GeSiC₂ [No. 115], biaxial ε_∥ = -1.2%, (001) plane; DFT-PBEsol; atomic volume 10.9 A^3/atom
GaBP₂ [No. 156]; SCAN; atomic volume 15.7 A^3/atom
TaSi [No. 62], uniaxial strain ∥ [001]: +0.5%; OFR2; atomic volume 15.1 A^3/atom
Nb₂NiAl₃ [No. 166]; DFT-HSE06; atomic volume 14.7 A^3/atom
CaLaPtCu [No. 38]; DFT-PBEsol; atomic volume 23.4 A^3/atom
RuMo3CN [Imm2]; SevenNet-0 (machine-learned potential); atomic volume 12.2 A^3/atom
GeP2 [Pa-3]; vdW-DF3-opt2; atomic volume 17.8 A^3/atom
pyrite-type germania; DFT-PBEsol; atomic volume 8.7 A^3/atom [lab value: GeO2 (P42/mnm): volume = 9.22 Å³/atom (diffraction)]
RbAuF₆ [No. 166]; DFT-r2SCAN; atomic volume 16.5 A^3/atom
silver tetrathiophosphate [No. 31], biaxial ε_∥ = +0.5%, (001) plane; r2SCAN+D3(BJ)-ATM; atomic volume 21.1 A^3/atom [lab value: unstrained Ag3PS4 (Pmn21): volume = 21.32 Å³/atom (diffraction)]
K₄Be₄AsP₃ [No. 44]; DFT-HSE06; atomic volume 21.2 A^3/atom
VTi₂SiC₄ [No. 156], uniaxial strain ∥ [112̄0]: -0.5%; HSE12s; atomic volume 11.7 A^3/atom
wurtzite cadmium(II) oxide, biaxial ε_∥ = +1.5%, (101̄0) plane; DFT-HSE06; atomic volume 16.5 A^3/atom [lab value: unstrained CdO (Fm-3m): volume = 12.95 Å³/atom (diffraction)]
BaNiS₃ [No. 194]; DFT-PBEsol; atomic volume 20.5 A^3/atom
Mg₂AlNbO₆ [No. 146]; DFT-PBEsol; atomic volume 10.1 A^3/atom
Ag₂GeS₃ [No. 36]; MACE-MPA-0 (machine-learned potential); atomic volume 23.2 A^3/atom [lab value: volume = 22.06 Å³/atom (diffraction)]
Sr2TiO4 [Pbam]; DFT-PBEsol; atomic volume 13.5 A^3/atom [lab value: Sr2TiO4 (I4/mmm): volume = 13.58 Å³/atom (diffraction)]
FeTaCSe₂ [No. 156]; HSE06+D3(BJ); atomic volume 14.6 A^3/atom
Ag₂ZnPbTe₄ [No. 121], 1 GPa; DFT-PBEsol; atomic volume 31.3 A^3/atom
In₃Al₂AsSb₄ [No. 160]; HISS; atomic volume 30.8 A^3/atom
magnesium nitride chloride [No. 166]; DFT-PBEsol; atomic volume 13.9 A^3/atom
NiCu₃ [No. 65]; EAM (force field); atomic volume 11.7 A^3/atom
Au₂MnGeSe₄ [No. 121]; DFT-PBEsol; atomic volume 24.3 A^3/atom
C49 zirconium disilicide, biaxial ε_∥ = -2%, (001) plane; PET-OMat-S (machine-learned potential); atomic volume 16.4 A^3/atom [lab value: unstrained ZrSi2 (Cmcm): volume = 16.71 Å³/atom (diffraction)]
antiperovskite La₃InC; OFR2; atomic volume 28.0 A^3/atom
Hf₂IrNi₃ [No. 166]; PET-OMat-S (machine-learned potential); atomic volume 14.5 A^3/atom
AuNi₃ [No. 221]; HISS; atomic volume 12.6 A^3/atom
Zr₄BN₃ [No. 221]; OFR2; atomic volume 12.5 A^3/atom
zincblende boron arsenide, uniaxial strain ∥ [001]: +3%; PET-MAD-S 1.6 (machine-learned potential); atomic volume 14.0 A^3/atom [lab value: unstrained BAs (F-43m): volume = 13.63 Å³/atom (diffraction)]
Mg2LaHgP3 [P63/mmc], +1.2% uniaxial strain along [11-20]; DFT-r2SCAN; atomic volume 24.2 A^3/atom
3R-molybdenum diselenide, biaxial ε_∥ = +2.4%, (0001) plane; r2SCAN+rVV10; atomic volume 21.4 A^3/atom
RbNaS [P4/nmm]; vdW-DF3-opt2; atomic volume 27.3 A^3/atom [lab value: volume = 27.78 Å³/atom (diffraction)]